Crystal & Symmetry & Case & lab value & Functional & Remark & Result \\
\hline
bare Ru(0001) surface & - & reaction Hf(MeCp)2Me(OMe) → C14H19HfO* + H* (by C-H scission; Hf(MeCp)2Me(OMe) = methoxo(methyl)bis(methylcyclopentadienyl)hafnium) at a full inhibitor layer of ethanol (bound by EtOH → C2H5O* + ½ H2; 5.7 per nm²), less one molecule per cell,, 1.57 nm² cell & - & r2SCAN+rVV10 & not checked against measurements; the inhibitors move aside, over an unknown barrier & reaction energy (from the separated reactants to the adsorbed products) -0.38 eV \\
the gas-phase insertion ScCl3 + SiCl2 → Sc(SiCl3)Cl2 & - & - & - & PW6B95-D3(BJ)//ωB97X-D3(BJ) & the same calculation in ωB97M-V missed its lab check on transition metals' reaction enthalpies & reaction enthalpy at 298 K -87.3 kJ/mol \\
process IrF$_3$Cl(g) + e⁻ → IrF$_3$(g) + Cl⁺(g) + 2e⁻ & - & - & - & CCSD(T)//ωB97X-D3(BJ) & not checked against measurements & thermochemical threshold energy at 0 K 15.73 eV \\
an isolated pair of neutral Cu and Kr atoms & - & lowest electronic state found, head-on collision, by centre-of-mass energy & - & scalar-relativistic ωB97M-V & not checked against measurements & distance of closest approach (at 1000 eV) 0.588 Å; distance of closest approach (at 3000 eV) 0.4089 Å \\
NH2 on S's site in free-standing monolayer 2H-MoS2 & - & - & - & dielectric-dependent range-separated hybrid r2SCAN & - & most stable charge with Fermi level in mid gap 0.00 e; highest stable charge 1 e; lowest stable charge -1 e \\
Cl occupying the oxygen site in amorphous 4:1:1 In-Ga-Zn oxide & - & at an O site originally bonded to In at 2.12 Å, In at 2.15 Å, In at 2.17 Å, In at 2.20 Å, Fermi level at the conduction band minimum, against ½Cl2 and ½O2 & - & DD-PBE0 & a learned potential made the glass; not checked against measurements; one site in one model & formation energy (charge +1) 2.32 eV \\
rhombohedral Bi2Te3 & R-3m & C on Bi's site & - & hybrid DFT (HSE06) & - & distance from the C atom to its nearest neighbour, Te (charge -1) 2.17 Å; displacement of the C atom from the lattice site (charge -1) 0.85 Å \\
amorphous InGaZnO4 (cooled at 3 K/ps) & - & In atom (bonded to 5 O; 3.74 Å from the defect) at an O vacancy holding one H (charge -1; as H on metal; the missing O was bonded to 2 In and 1 Zn; nearest metals In at 1.8 Å, In at 1.8 Å, Zn at 2.0 Å, Ga at 3.0 Å and Ga at 3.4 Å) & - & DFT (r2SCAN) & such values missed their lab check, which had only other elements; a learned potential made the glass; metals trap two of the electrons, and in HSE06 such forms are almost never as stable as charge +1 & quadrupole coupling C_Q of ¹¹⁵In -74 MHz; field-gradient asymmetry η 0.19 \\
reaction Ta((CH3)3CN)(N(CH3)2)3* → Ta(CH3C(CH2)(CH3)N)(N(CH3)2)3* + H* on Si-terminated TaSi2(10-12) & - & - & - & RPBE//rev-vdW-DF2 & - & energy of the transition state relative to the gas-phase reactant 2.55 eV \\
beta-Si$_3$N$_4$ (0001) surface, 6.0 NH$_2$/nm² + 6.0 NH/nm² & - & reaction N-H* + BCl3 → N-BCl2* + HCl (first ligand exchange), 1.50 nm² cell & - & rev-vdW-DF2//r2SCAN+rVV10 & not checked against measurements & adsorption energy before reaction (negative if bound) -1.53 eV; reaction energy (from the separated reactants to the separated products) -0.74 eV; reaction energy (from the separated reactants to the adsorbed products, before desorption) -0.88 eV; desorption energy of the gaseous product 0.14 eV \\
H adatom on clean Ti(0001) & - & coverage 0.84 per nm² & - & vdW-DF2 & the same calculation in r2SCAN+rVV10 missed its lab check & adsorption energy (negative if bound) -3.44 eV; adsorption energy (against half a free H2 molecule) -0.99 eV \\
an O vacancy near the interface of SiO2 on 4H-SiC(11-20) & - & 3.0 Å into the amorphous SiO2 from interface 2, at a site bonded to 2 Si & - & hybrid DFT (HSE06) & one site in one model & net spin moment (charge state +1) 1 μB; shortest distance across the vacancy, Si-Si (charge state +1) 3.27 Å; largest Hirshfeld spin of one atom, on Si (charge state +1) 0.34 μB \\
Pd2Be & I4/mmm & - & a = 2.75, c = 9.715 Å (295 K, powder X-ray diffraction) & RPBE & - & lattice constant a 2.797 Å; lattice constant c 9.9427 Å \\
oxygen vacancy (V_O) in amorphous indium zinc oxide with In:Zn = 1:3 & - & 153-atom sample no. 5 & - & DFT (r2SCAN) & a learned potential made the glass; not checked against measurements; the RPA puts such levels lower in energy & transition level below conduction band (+2/0, between each charge's most stable site) -0.30 eV \\
amorphous Ta2O5 with 4.7 OH per nm² & - & reaction [C2H5O]* + Ru(tmm)(CO)3 → [C2H5O]Ru(tmm)(CO)2* + CO (Ru(tmm)(CO)3 = tricarbonyl(trimethylenemethane)ruthenium) at a full inhibitor layer of ethanol (bound by EtOH + OH* → C2H5O* + H2O; 4.7 per nm²), 1.27 nm² cell & - & r2SCAN+rVV10 & not checked against measurements; one patch of a glass that a learned potential made; the slab has a lower form & reaction energy (from the separated reactants to the separated products) 1.59 eV \\
pristine Cu(111) & - & ordered monolayer of the sulfonic acid C4H10O3S (R-SO3H → RSO3* + ½ H2, R = butyl), 5.21 molecules per nm², 2 per cell & - & rev-vdW-DF2 & this kind of calculation missed its lab check; such tilts were far too large & mean tilt of the tails from the surface normal 27 degrees \\